DFT results

Pb3Zr2TiO9 (space group Amm2), at 4 gigapascals
functional: PBE0
calculated bandgap: 4.66 eV

ordered In0.6Al0.4P (space group R3m), uniaxial [0001] strain of +1.6%
functional: PBE+D3(BJ)
calculated bandgap: 1.11 eV
observed: In0.6Al0.4P (alloy, P63mc): band gap = 2.23 eV (nanostructure, 300 K, photoluminescence)

NiMn2SnO6 (space group R3)
functional: MACE-MPA-0 (machine-learned potential)
remark: not the ground state
polycrystalline shear modulus in the Voigt-Reuss-Hill approximation: 70.03 GPa
E_VRH: 185.3 GPa
elastic stiffness coefficient c11: 288.3 GPa
elastic stiffness coefficient c12: 153.4 GPa
elastic stiffness coefficient c13: 116.9 GPa
elastic stiffness coefficient c33: 239.1 GPa

ordered GaTe0.5Se0.5 (space group R3m), -3.6% (0001) biaxial strain, out-of-plane dimension fixed
functional: DFT (LDA)
strain energy per atom: 26.47 meV/atom
average in-plane stress (tensile positive): -4.839 GPa

MoP2 (space group P63/mmc)
functional: DFT (PBEsol)
DOS within ~0.4 eV of E_F: 0.743 states/eV per atom

Si2CGe (space group Cm), -1% biaxial strain parallel to (001)
functional: DFT (PBEsol)
calculated bandgap: 0.00 eV

zinc-blende InAs (space group F-43m), -1% biaxial strain in the (001) plane
functional: hybrid DFT (HSE06)
calculated lowest direct bandgap: 0.462 eV
observed: InAs (F-43m): band gap = 0.42 eV (at 2 K, by photoluminescence, on a single crystal)

TlAlBi2 (space group P4/mmm)
functional: PET-MAD-S 1.6 (machine-learned potential)
compression modulus: 31 GPa

TaWAl10 (space group P312), -1.2% uniaxial strain along [11-20]
functional: EAM (force field)
mean atomic volume: 16.8 A^3/atom

Cd3HgSe2Te2 (space group Pmm2), -3% biaxial strain parallel to (001)
functional: DFT (LDA)
first-shell Te bond distance (max.): 2.762 Å
strain component in the direction normal to (001): 4.384 %

ordered Sn0.5Si0.5O2 (space group F-43m)
functional: DFT (PBE)
formation enthalpy: -1.97 eV atom⁻¹

delta′-LiAl3 (space group Pm-3m), +1.5% uniaxial strain along [111]
functional: CHGNet 0.3.0 (machine-learned potential)
remark: without LO-TO splitting
highest optical phonon frequency at Γ: 339 cm-1